Calculated properties

GW (G0W0 from r²SCAN) gives K6MgO4 (space group P63mc) a calculated band gap Eg of 3.99 eV.
HSE06 gives Cs3As2Br6Cl3 (space group P-3m1) a calculated band gap Eg of 2.71 eV.
HSE06 predicts that BaMn2O3 (space group Immm, No. 71) has a calculated band gap Eg of 2.69 eV.
r²SCAN gives Co8FeS8 (space group Fm-3m, No. 225) a calculated band gap Eg of 0.00 eV.
r²SCAN gives ZrTiPt (space group Imma, No. 74) a calculated band gap Eg of 0.00 eV.
r²SCAN predicts that WFe2Be (space group Fm-3m, No. 225) has a calculated band gap Eg of 0.00 eV.
HSE06 gives BaLa2F8 (space group C2/m, No. 12) a calculated band gap Eg of 9.39 eV.
r²SCAN+rVV10 gives CaAgBi (space group Pnma) a calculated band gap Eg of 0.00 eV.
HSE06 predicts that Ba4HoPt3O12 (space group C2/m, No. 12) (remark: 4f levels left out) has a calculated band gap Eg of 0.00 eV.
HSE06 gives Ba8Au2S (space group C2/m, No. 12) a calculated band gap Eg of 0.00 eV.
HSE06 gives TlTi2Cl8 (space group P-1) a calculated band gap Eg of 0.23 eV.
HSE06 predicts that AuScS2 (space group R3m, No. 160) has a calculated band gap Eg of 1.51 eV.
HSE06 gives Fe2SbCl8 (space group C2/m, No. 12) a calculated band gap Eg of 0.40 eV.
HSE06 predicts that Na3Ca2TcO6 (space group C2/m) has a calculated band gap Eg of 1.75 eV.
r²SCAN predicts that CeSm2YN4 (space group P2/m, No. 10) (remark: 4f levels left out) has a calculated band gap Eg of 0.00 eV.
HSE06 predicts that CsOsO4 (space group I41/a, No. 88) has a calculated band gap Eg of 1.84 eV.
HSE06 gives Rb4Mg3MnF12 (space group Im-3m, No. 229) a calculated band gap Eg of 6.37 eV.
r²SCAN gives CaMg2Au4Al (space group R-3m, No. 166) a calculated band gap Eg of 0.00 eV.
HSE06 predicts that Rb4CaZn3F12 (space group Im-3m, No. 229) has a calculated band gap Eg of 6.96 eV.
HSE06 predicts that Cs2WBr2Cl4 (space group I4/mmm, No. 139) has a calculated band gap Eg of 1.40 eV.
HSE06 gives CaMn3O6 (space group Cmc21, No. 36) a calculated band gap Eg of 0.00 eV.
HSE06 predicts that PmTb4N5 (space group I4/m) (remark: 4f levels left out) has a calculated band gap Eg of 0.76 eV.
HSE06 predicts that Sb2O2(Se2O5)(SeO3)2 (space group Pc, No. 7) has a calculated band gap Eg of 3.70 eV.
HSE06 gives K2C3O3N3H (space group Cmcm, No. 63) a calculated band gap Eg of 5.89 eV. In the lab, it shows an optical gap of 4.94 eV (UV absorption cut-off edge).
r²SCAN gives Na2Li2TiS4 (space group I-42m, No. 121) a calculated band gap Eg of 2.96 eV.
HSE06 predicts that Ba5In2Al2IrO13Cl (space group P63/mmc, No. 194) has a calculated band gap Eg of 1.73 eV.
HSE06 gives La3Bi2Sb (space group Immm) a calculated band gap Eg of 0.00 eV.
HSE06 predicts that GdYCBr2 (space group P3m1) has a calculated band gap Eg of 1.25 eV.
r²SCAN+rVV10 gives Y8Au3Te4Se (space group R-3m, No. 166) a calculated band gap Eg of 0.00 eV.
HSE06 predicts that K2Cu5(OH)4Cl8·2H2O (space group Pc, No. 7) has a calculated band gap Eg of 2.99 eV.
HSE06 gives Ba2ThBe2As4 (space group C2/m, No. 12) a calculated band gap Eg of 0.60 eV.
HSE06 predicts that KLi4Zn3F12 (space group Im-3) has a calculated band gap Eg of 0.00 eV.